Simulation summary

C49 TiSi2 (Cmcm, #63), antimony substituting for silicon (12-fold site), 25% Sb doping; r2SCAN; density of states within about 0.4 eV of the Fermi level: 0.520 states/eV per atom
Ti4Nb2C3N3 (Pm, #6), tungsten substituting for titanium (site 4 of 4), 25% W doping; PBE; density of states within about 0.4 eV of the Fermi level: 0.368 states/eV per atom
CaGa2As2 (R-3m, #166); PBE; lattice constant a: 4.038 Å; lattice constant c: 25.21 Å; density: 4.609 g/cm³; mean distance to the nearest neighbour: 2.615 Å; shortest distance between two atoms: 2.472 Å [experiment: CaGa2As2 (trigonal): density 4.793 g/cm³ (200 K, calculated from X-ray cell)]
cubic perovskite SrHfO3; SevenNet-l3i5 (machine-learned potential); volume: 14.2 Å³ per atom
IrPtAl2 (P4/mmm), neutral Ir-on-Al antisite, 32-atom cell, from the pure elements; PBE; formation energy: 1.93 eV
Ni6Ge2P (P-62m), (10-10) surface, 21.2 Å film; PBEsol; work function: 4.86 eV
ordered GaSe0.5S0.5, neutral selenium vacancy in a sheet, periodic cell with 36 atoms; HSE06@PBE (remark: doubtful); electron affinity: 4.25 eV
K2WBr2Cl4 (I4/mmm, #139); r2SCAN (remark: doubtful: it includes the strain energy of another functional's geometry); energy of mixing from K2WCl6 and K2WBr6 in the Fm-3m structure: 3.084 meV/atom
ordered In0.5Ga0.5Se (R3m, #160), two-dimensional structure, 2L; PBE+D3(BJ); calculated smallest direct gap: 1.091 eV
Tl2CO (P3m1, #156); PBE; formation energy: 0.54 eV per atom
TaMoS2Se2 (P-6m2, #187), tellurium substituting for selenium, 1 in every 8 substituted; r2SCAN (remark: doubtful); density of states within about 0.4 eV of the Fermi level: 0.390 states/eV per atom
ordered Ga0.2Al0.8P0.4Sb0.6 (R3m, #160); PBEsol; formation energy: -0.22 eV per atom
GaBNSb (R3m, #160), (11-20) surface plane, film thickness 3.5 Å; PBEsol; surface energy: 0.34 J/m²
PtPdSe4 (P21/c), neutral Pd-on-Pt antisite, 24-atom cell; PBEsol; mean outward shift of the defect site's first shell of neighbours: 0.007 Å; largest shift of a host atom: 0.019 Å
gahnite (ZnAl2O4), magnesium substituting for zinc, 1 in every 4 substituted; SevenNet-0 (machine-learned potential); substitution energy: -2.54 eV
ordered W0.25Mo0.75 (R-3m, #166), (0001) surface plane, film thickness 4.6 Å; PBE; mean distance to the nearest neighbour: 2.479 Å; distance between the film's outermost nuclei: 3.155 Å; shortest distance between two atoms: 2.415 Å
ordered CdS0.5Se0.5 (P4/mmm, #123), (110) surface plane, film thickness 11.0 Å; revPBE; ionization potential: 4.98 eV
rocksalt HfC, (001) surface plane, film thickness 16.3 Å; PBEsol; density of states within about 0.2 eV of the Fermi level: 0.129 states/eV per atom
CaAl2PbSi (P3m1, #156); PET-OMAD-S (machine-learned potential) (remark: without LO-TO splitting); highest zone-center phonon frequency: 321 cm⁻¹
2H-MoTe2, two-dimensional structure, 1 ML; HSE06@PBE; calculated smallest direct gap: 1.513 eV [experiment: MoTe2 (P63/mmc): smallest direct gap 1.06 eV (roughly, as the A exciton's energy, at an unstated temperature, by spectroscopic ellipsometry, on exfoliated multilayer flakes)]
Mg3ZnCd2S3Se3 (Cm); PBEsol; hole mass (harmonic mean over directions): 0.407 m_e; energy of mixing from MgZnSSe and MgCdSSe in the R3m structure: -3.575 meV/atom
roquesite (CuInS2), (110) surface plane, film thickness 3.9 Å; PBE; surface energy: 0.32 J/m²
GaNbO4 (Cmmm, #65), (010) surface plane, film thickness 10.0 Å; PBE (remark: doubtful: it includes the strain energy of another functional's geometry); surface energy: 0.22 J/m²
MnP-type IrSi (Pnma), (001) surface, 6.3 Å film; PET-OMat-S (machine-learned potential); surface energy: 1.93 J/m²
beta-Y2Si2O7, (110) surface plane, film thickness 5.4 Å; PET-OMat-S (machine-learned potential); surface energy: 1.01 J/m²
InGaAlN3 (Cm, #8), neutral nitrogen vacancy (next to 1 Ga and 3 In), relative to the pure elements, supercell of 36 atoms; PBE; formation energy: 1.39 eV
Mn2Fe3Ni7 (Fmmm), Ag substituting for Ni (next to 4 Fe, 4 Mn and 4 Ni), 14.3% Ag; r2SCAN; lattice constant a: 5.253 Å; lattice constant b: 6.953 Å; lattice constant c: 15.93 Å; mean distance from the doped site to its 12 nearest neighbours: 2.645 Å; change in volume per atom: 5.429 %
WRh3 (P63/mmc, #194), (0001) surface plane, film thickness 6.5 Å; LDA; density of states within about 0.2 eV of the Fermi level: 1.361 states/eV per atom
AgSi4 (Fmmm, #69), (100) surface plane, film thickness 9.8 Å; vdW-DF-cx; work function: 4.48 eV
hcp Pd, (10-10) surface plane, film thickness 14.1 Å; PBEsol; mean distance to the nearest neighbour: 2.695 Å; distance between the film's outermost nuclei: 12.22 Å; shortest distance between two atoms: 2.676 Å
H2P2ZrO6 (P-3m1, #164), two-dimensional structure, 1 ML; HSE06@PBE; electron affinity: 1.47 eV
Co3GaSnS2 (R-3m, #166), lead substituting for gallium, 1 in every 4 substituted; PBE; calculated gap between filled and empty levels: 0.000 eV